DFT results

We ran PET-OMat-S (machine-learned potential) on Sr4ZnAu in P4/mmm and found that its average volume per atom is 39.8 Å³/atom.
When rhombohedral ordered ZnS₀.₆Se₀.₂Te₀.₂ in R3m, #160 (-1.5% biaxial strain in the (10-10) plane) is calculated with r2SCAN, the average volume per atom is 21.5 Å³/atom.
When monoclinic ordered ZnS₀.₆Se₀.₄ in C2, #5 is calculated with Stillinger-Weber (force field), the average volume per atom is 21.2 Å³/atom.
When RhMn in Pm-3m is calculated with HSE06, the average volume per atom is 14.7 Å³/atom. When it is measured, the volume is 14.10 Å³/atom (diffraction).
When tetragonal MgRu₂Al₃ in P4/mmm, #123 is calculated with PBEsol, the average volume per atom is 14.7 Å³/atom.
We ran PBEsol+D3(BJ) on tetragonal ordered Mg₀.₂Cd₀.₈Se in I4̄, #82 and found that its average volume per atom is 27.5 Å³/atom.
When Ca4Au2SbP in P2/m is calculated with r2SCAN, the average volume per atom is 24.4 Å³/atom.
When HfNbFe in Imma is calculated with r2SCAN, the average volume per atom is 16.6 Å³/atom.
We ran PET-OMAD-S (machine-learned potential) on tetragonal BiCuSeO in P4/nmm, #129 (+1.5% biaxial strain in the (001) plane) and found that its average volume per atom is 17.0 Å³/atom.
We ran LDA on rhombohedral RbCd₄P₂As in R3̄m, #166 (+1.5% biaxial strain in the (0001) plane) and found that its average volume per atom is 24.7 Å³/atom.
When tetragonal ordered Ge₀.₅Si₀.₅MoSb in P4̄m2, #115 is calculated with WC, the average volume per atom is 17.9 Å³/atom.
We ran r2SCAN+rVV10 on NiCuTe in P4/nmm and found that its average volume per atom is 15.7 Å³/atom.
When tetragonal MgSc₃Ru₂ in P4/mmm, #123 is calculated with vdW-DF-cx, the average volume per atom is 18.6 Å³/atom.
When trigonal Ga₂NAs in P3m1, #156 (-1% biaxial strain in the (0001) plane) is calculated with r2SCAN, the average volume per atom is 16.4 Å³/atom.
When trigonal GaSiCN in P3m1, #156 is calculated with PBEsol, the average volume per atom is 10.8 Å³/atom.
We ran r2SCAN on stannite-type Cu₂ZnGeS₄ (+0.8% uniaxial strain along [001]) and found that its average volume per atom is 18.6 Å³/atom.
We ran PBEsol on monoclinic NaCd₂GaSeS₃ in Cm, #8 and found that its average volume per atom is 24.6 Å³/atom.
When tetragonal Au₅GaSb in P4/mmm, #123 is calculated with MACE-MPA-0 (machine-learned potential), the average volume per atom is 19.6 Å³/atom.
We ran r2SCAN on tetragonal FeBe₃ in P4/mmm, #123 (-0.8% uniaxial strain along [110]) (remark: not the ground state) and found that its average volume per atom is 8.5 Å³/atom.
When orthorhombic Si₂CSn in Fmm2, #42 (-3% biaxial strain in the (010) plane) is calculated with BEEF-vdW, the average volume per atom is 18.3 Å³/atom.
When orthorhombic La₂OTe₂ in Ibam, #72 is calculated with HSE06, the average volume per atom is 28.2 Å³/atom.
When tetragonal Y₃PdLi₂ in P4/mmm, #123 is calculated with BEEF-vdW, the average volume per atom is 24.1 Å³/atom.
We ran PET-OMAD-S (machine-learned potential) on Ti3N4 in R-3m and found that its average volume per atom is 9.7 Å³/atom.
When LuNi4Al in F-43m is calculated with r2SCAN, the average volume per atom is 13.1 Å³/atom.
When triclinic Pb₃PO₄F₃ in P1, #1 is calculated with SevenNet-0 (machine-learned potential), the average volume per atom is 19.9 Å³/atom.
When hexagonal Sc₃Os₃Ge₂Si in P6̄2m, #189 is calculated with PBEsol, the average volume per atom is 15.4 Å³/atom.
When tetragonal Sr₄Bi₂O in I4/mmm, #139 is calculated with PBEsol, the average volume per atom is 30.7 Å³/atom.
We ran r2SCAN+D3(BJ) on rhombohedral ordered Sc₂S₀.₅Se₁.₅Te in R3m, #160 and found that its average volume per atom is 25.4 Å³/atom.
When tetragonal AuHg₂GaS₄ in I4̄2m, #121 is calculated with r2SCAN0+SOC, the average volume per atom is 23.0 Å³/atom.
When monoclinic CsSbO₂ in C2/c, #15 is calculated with r2SCAN, the average volume per atom is 24.1 Å³/atom.
We ran r2SCAN on orthorhombic PdPt₃S₄ in Fmmm, #69 and found that its average volume per atom is 18.7 Å³/atom.
When BaAl2S2Se2 in Cccm is calculated with HSE12s, the average volume per atom is 27.5 Å³/atom.